{"compound": "NiCu", "space_group": "C2/m", "system": "shear strain of +1.2% between the [001] and [010] directions", "method": "DFT-PBE", "density of states within about 0.2 eV of the Fermi level [states/eV per atom]": 1.079, "mean Fermi velocity [10⁵ m/s]": 2.368, "spin polarisation near the Fermi level [%]": -39.85, "largest spin moment on one atom [μB]": 0.195, "energy relative to the unstrained cell [meV/atom]": 0.392, "shear stress [GPa]": 0.920}
{"compound": "GaZn", "space_group": "P4/mmm", "system": "on the lattice of AgZn", "method": "DFT-PBE", "density of states within about 0.2 eV of the Fermi level [states/eV per atom]": 0.340, "mean Fermi velocity [10⁵ m/s]": 15.81}
{"compound": "ScGe2GaTe5", "space_group": "P3m1", "system": "-1% (0001) biaxial strain", "method": "DFT-r2SCAN", "density of states within about 0.2 eV of the Fermi level [states/eV per atom]": 0.365}
{"compound": "TaSiC2", "space_group": "R3m", "system": "-0.8% uniaxial strain along [1-100]", "method": "DFT-PBE", "density of states within about 0.2 eV of the Fermi level [states/eV per atom]": 0.395, "mean Fermi velocity [10⁵ m/s]": 3.601, "energy relative to the unstrained cell [meV/atom]": 0.962, "uniaxial stress, positive in tension [GPa]": -2.669}
{"compound": "Pb2BiTaO6", "space_group": "P4/mmm", "method": "rSCAN", "density of states within about 0.2 eV of the Fermi level [states/eV per atom]": 0.178}
{"compound": "PbGe9", "space_group": "Imm2", "method": "RPBE", "remark": "doubtful", "density of states within about 0.2 eV of the Fermi level [states/eV per atom]": 0.079}
{"compound": "Ti3IrSi4", "space_group": "Pm", "method": "DFT (LDA)", "density of states within about 0.2 eV of the Fermi level [states/eV per atom]": 0.551}
{"compound": "LiPbAlAs2", "space_group": "Pmmm", "method": "DFT-r2SCAN", "density of states within about 0.2 eV of the Fermi level [states/eV per atom]": 0.456}
{"compound": "CuGaO2", "space_group": "Cmc21", "system": "+3% (010) biaxial strain", "method": "rev-vdW-DF2", "density of states within about 0.2 eV of the Fermi level [states/eV per atom]": 0.259, "energy relative to the unstrained cell [meV/atom]": 5.137, "mean in-plane stress, positive in tension [GPa]": 1.946}
{"compound": "Ba2FeSnO6", "space_group": "P4/mmm", "method": "DFT (LDA)", "remark": "doubtful", "density of states within about 0.2 eV of the Fermi level [states/eV per atom]": 0.103, "spin polarisation near the Fermi level [%]": 8.41}
{"compound": "cubic SrRuO3", "space_group": "Pm-3m", "method": "optB88-vdW", "density of states within about 0.2 eV of the Fermi level [states/eV per atom]": 0.548, "spin polarisation near the Fermi level [%]": 3.04, "largest spin moment on one atom [μB]": 1.072, "experimental value": "SrRuO3 (Pnma): ordered moment 1.4 μB (for Ru, neutron powder diffraction)"}
{"compound": "Nb6BiSb", "space_group": "Pm-3", "system": "shear strain of +3% between the [001] and [110] directions", "method": "DFT-r2SCAN", "density of states within about 0.2 eV of the Fermi level [states/eV per atom]": 0.419, "energy relative to the unstrained cell [meV/atom]": 3.642, "shear stress [GPa]": 2.018}
{"compound": "CoCu", "space_group": "R-3m", "method": "DFT-PBEsol", "density of states within about 0.2 eV of the Fermi level [states/eV per atom]": 0.981, "mean Fermi velocity [10⁵ m/s]": 3.419, "spin polarisation near the Fermi level [%]": -64.80, "largest spin moment on one atom [μB]": 1.541, "energy relative to the Cm structure [meV/atom]": 5.62}
{"compound": "GeSi3C3Sn", "space_group": "P3m1", "system": "at 6 GPa", "method": "GFN1-xTB (tight binding)", "density of states within about 0.2 eV of the Fermi level [states/eV per atom]": 0.367}
{"compound": "LiBi", "space_group": "P4/mmm", "method": "DFT (LDA)", "density of states within about 0.2 eV of the Fermi level [states/eV per atom]": 0.312, "mean Fermi velocity [10⁵ m/s]": 13.46}
{"compound": "TaReS2Se2", "space_group": "P3m1", "method": "DFT-r2SCAN", "density of states within about 0.2 eV of the Fermi level [states/eV per atom]": 0.664}